DFT results

According to r²SCAN+rVV10, rhombohedral trinickel carbide (uniaxially strained by +1% along [11-20]) has a V/N of 9.5 A^3/atom.

At the HSE level, Zr₂Se (Cmcm, #63) shows a V/N of 21.6 A^3/atom. When Zr2Se (Pnnm) is measured, the volume is 19.98 Å³/atom (diffraction).

At the HSEsol level, Ge₂Si₇C (R3m, #160) shows a V/N of 18.3 A^3/atom.

At the DFT-LDA level, NaLiNb₂S₄ (P-3m1, #164) shows a V/N of 16.1 A^3/atom.

According to AM05, Pd₂Au (I4/mmm, #139) has a V/N of 15.3 A^3/atom.

According to GGA-PBEsol, Ag₂Al₂STe₃ (C2, #5) has a V/N of 27.3 A^3/atom.

At the AM05 level, RhNiCuGa (F-43m, #216) shows a V/N of 12.1 A^3/atom.

According to HSE06+D3, C2F4 (P21/c) (at 4 GPa) has a V/N of 10.5 A^3/atom.

At the optB88-vdW level, In₂Ga₃SbAs₄ (R3m, #160) shows a V/N of 27.3 A^3/atom.

According to B1WC, Ag₂HgGeS₂Se₂ (Fmm2, #42) has a V/N of 24.0 A^3/atom.

According to GGA-PBEsol, Hf₇ZrAl₄ (Cm, #8) has a V/N of 19.9 A^3/atom.

At the GFN1-xTB (tight binding) level, PbSi3C6 (Cm) (at 10 GPa) shows a V/N of 10.5 A^3/atom.

According to r²SCAN, HfSeH2 (R3m) has a V/N of 11.9 A^3/atom.

At the GGA-PBEsol level, NaLi₃Cu₄S₄ (C2/m, #12) shows a V/N of 15.2 A^3/atom.

At the HSE level, BaSrAuGe (R3m, #160) shows a V/N of 38.4 A^3/atom.

According to DFT-LDA, Rb₂Sc₂F₄BrCl₃ (I4mm, #107) has a V/N of 22.1 A^3/atom.

According to r²SCAN, Al₃InP₃As (Pmm2, #25) has a V/N of 22.3 A^3/atom.

At the AM05 level, Na₃WO₃F₃ (R3, #146) shows a V/N of 13.9 A^3/atom.

At the GGA-PBEsol level, MgZrP₂ (R-3m, #166) shows a V/N of 18.5 A^3/atom.

At the r²SCAN level, KAuICl (Cm, #8) shows a V/N of 44.8 A^3/atom.

At the rVV10 level, ScPd₂Ag (P4/mmm, #123) shows a V/N of 17.0 A^3/atom.

According to GGA-PBEsol, Rb2BeCdAs2 (P-4m2) has a V/N of 26.1 A^3/atom.

At the MS0 level, AgBC4P2N2 (Cmm2) shows a V/N of 22.5 A^3/atom.

According to GGA-PBEsol, GaAl₂PN₂ (P3m1, #156) has a V/N of 13.6 A^3/atom.